Calculated properties

r2SCAN+rVV10 run on K2Na2Se3S3 (space group P1) finished: calculated minimum direct energy gap = 1.25 eV
hybrid DFT (HSE06) run on CuFSeSr (space group P4/nmm) finished: calculated minimum direct energy gap = 2.58 eV [expt.: CuFSeSr (P4/nmm): band gap = 2.8 eV (film, UV-vis-NIR optical transmission)]
hybrid DFT (HSE06) run on BiF₆OTa (space group P2₁/m) finished: calculated minimum direct energy gap = 6.16 eV, calculated E_gap with SO coupling = 5.39 eV
hybrid DFT (HSE06) run on magnesium wolframate (MgWO₄) (space group P1̄) finished: calculated minimum direct energy gap = 5.02 eV [expt.: MgWO4 (P2/c): band gap = 4.95 eV (77 K, excitation threshold of thermally stimulated luminescence)]
DFT (r2SCAN) run on BiInS₄Tl₂ (space group R3̄m) finished: calculated minimum direct energy gap = 0.98 eV
hybrid DFT (HSE06) run on Li2AlReO6 (space group R3) finished: calculated minimum direct energy gap = 3.52 eV, calculated E_gap with SO coupling = 3.31 eV
hybrid DFT (HSE06) run on silicon(IV) sulfide (SiS₂) (space group P4̄m2) finished: calculated minimum direct energy gap = 3.16 eV
hybrid DFT (HSE06) run on Li₂O₄PbSi (space group Pmn2₁) finished: calculated minimum direct energy gap = 4.60 eV
hybrid DFT (HSE06) run on lanthanum tungsten nitride (LaWN₃) (space group Pna2₁) finished: calculated minimum direct energy gap = 1.46 eV, calculated E_gap with SO coupling = 1.44 eV [expt.: LaWN3 (R3c): smallest direct gap = 2.2 eV (powder), band gap = 1.2 eV (powder)]
hybrid DFT (HSE06) run on AsPPd (space group C2) finished: calculated minimum direct energy gap = 1.17 eV
r2SCANh run on B₂CsO₆Ta (space group Cm) finished: calculated minimum direct energy gap = 5.16 eV, D_calc = 4.92 g/cm³
hybrid DFT (HSE06) run on Ca₃OSi (space group Pnma) finished: calculated minimum direct energy gap = 0.62 eV, D_calc = 2.62 g/cm³, ΔE vs. competing phases = -17 meV atom⁻¹ [expt.: band gap = 0.87 eV (powder, diffuse reflectance)]
DFT (r2SCAN) run on La₂O₄Zn (space group I4/mmm) finished: calculated minimum direct energy gap = 2.82 eV
hybrid DFT (HSE06) run on scheelite-type silver pertechnetate finished: calculated minimum direct energy gap = 2.76 eV
DFT (r2SCAN) run on Ga₂Ge₂MgO₈ (space group P3̄) finished: calculated minimum direct energy gap = 3.37 eV
hybrid DFT (HSE06) run on K₄Se₄Ti (space group Pnma) finished: calculated minimum direct energy gap = 3.25 eV
DFT (r2SCAN) run on CdLiPS₄ (space group I4̄) finished: calculated minimum direct energy gap = 3.53 eV
hybrid DFT (HSE06) run on anatase-type tin(IV) oxide (space group I4₁/amd) finished: calculated minimum direct energy gap = 3.95 eV [expt.: SnO2 (P42/mnm): band gap = 3.6 eV (bulk)]
hybrid DFT (HSE06) run on BiLiTe₂ (space group Cm) finished: calculated minimum direct energy gap = 0.97 eV
hybrid DFT (HSE06) run on sodium metaborate (NaBO₂) (space group Cmc2₁) finished: calculated minimum direct energy gap = 6.12 eV
hybrid DFT (HSE06) run on Rb2SrHfO4 (space group I-4) finished: calculated minimum direct energy gap = 4.50 eV
hybrid DFT (HSE06) run on TeF4 (space group P212121) finished: calculated minimum direct energy gap = 5.82 eV
hybrid DFT (HSE06) run on Cl₄Cs₂FPd (space group I4/mmm) finished: calculated minimum direct energy gap = 1.82 eV
DFT (r2SCAN) run on BaH₆IrLi (space group F4̄3m) finished: calculated minimum direct energy gap = 3.61 eV